Computed values

CaMnSi (P4/nmm), Ga incorporated on the Si sublattice, 1 in 8; r²SCAN; electronic density of states near the Fermi level (within about 0.4 eV) 0.687 states/eV per atom; spin polarisation of the electronic states near the Fermi level -8.40 %; total spin moment per cell 23.31 Bohr magnetons; largest on-site spin moment 3.117 Bohr magnetons
Al4P3As(11-20) (R3m), 9.8 Å film; r²SCAN; IP 5.85 eV
Pb3Sn(0001) (P63/mmc), 11.3 Å film; r²SCAN; work function φ 3.96 eV
SnCN2H5I3 (Amm2); PBEsol+D3; average volume per atom 19.6 A^3/atom [measured: volume 21.13 Å³/atom (340 K, diffraction)]